First-principles data

According to r2SCAN, ZnAlPS [#25] has a V/N of 20 Å³/atom.
At the r2SCAN+rVV10 level, Ba5Nb2O9(O2) [#15] shows a V/N of 16 Å³/atom.
According to rev-vdW-DF2, orthorhombic platinum monogermanide has a V/N of 17 Å³/atom. In experiments on it, the volume is 16.08 Å³/atom (diffraction).
At the r2SCAN+rVV10 level, PbTe3 [#123] shows a V/N of 33 Å³/atom.
According to r2SCAN, Al4GeO8 [#12] has a V/N of 10 Å³/atom.
According to rev-vdW-DF2, TaTe5 [#63] has a V/N of 31 Å³/atom.
At the r2SCAN+rVV10 level, NbV3O10 [#115] shows a V/N of 13 Å³/atom.
According to r2SCAN+rVV10, Nd3MgO [Pm-3m] has a V/N of 25 Å³/atom.
At the r2SCAN level, Zr6C2N [#136] shows a V/N of 17 Å³/atom.
According to HSE06+D3, Ag2CdSiTe4 [#121] has a V/N of 30 Å³/atom.
At the optB86b-vdW level, PbBi4Te7 [P-3m1] shows a V/N of 35 Å³/atom.
According to r2SCAN+U, AgCoPO4 [#2] has a V/N of 12 Å³/atom. Measurements on it find a volume of 11.54 Å³/atom (diffraction).
According to r2SCAN, trititanium pentoxide [#63] has a V/N of 12 Å³/atom. In experiments on it, the volume is 10.77 Å³/atom (diffraction).
At the PBEsol level, RuBe4 [Cmcm] shows a V/N of 9 Å³/atom.
According to r2SCAN, SrGe2O5 [#55] has a V/N of 12 Å³/atom.
At the r2SCAN+rVV10 level, Pd7InAs2 [#139] shows a V/N of 16 Å³/atom.
According to HSE06, BaNb2O6 [C2221] has a V/N of 14 Å³/atom. Measurements on it find a volume of 13.76 Å³/atom (diffraction).
At the r2SCAN level, Hf2CdN [#194] shows a V/N of 17 Å³/atom.
According to r2SCAN, HoMn6Sn6 [#191] has a V/N of 19 Å³/atom.
According to r2SCAN, NaGd2Te3 [#71] has a V/N of 31 Å³/atom.
At the r2SCAN+rVV10 level, zinc metagermanate [#62] shows a V/N of 9 Å³/atom.
At the r2SCAN+rVV10 level, Li3MgGe [#160] shows a V/N of 17 Å³/atom.
According to r2SCAN, Sc3AsTe2 [C2/c] has a V/N of 24 Å³/atom.
At the r2SCAN level, Y4BiSe2 [#63] shows a V/N of 27 Å³/atom.
At the r2SCAN level, SrPd2Al5 [#71] shows a V/N of 19 Å³/atom.
At the r2SCAN level, MgRh3H [Pm-3m] shows a V/N of 12 Å³/atom.
At the r2SCAN level, pyrite-type CdSe2 shows a V/N of 25 Å³/atom.
According to r2SCAN, NbPd7 [#12] has a V/N of 15 Å³/atom.
According to r2SCAN+rVV10, Ag2Mg2TeO6 [C2/m] has a V/N of 14 Å³/atom.
At the r2SCAN level, ErFeSi [P4/nmm] shows a V/N of 18 Å³/atom.
At the r2SCAN+D4 level, As2OS2 [P-1] shows a V/N of 20 Å³/atom.
At the r2SCAN level, Fe2PdAl2B2 [Cmmm] shows a V/N of 11 Å³/atom.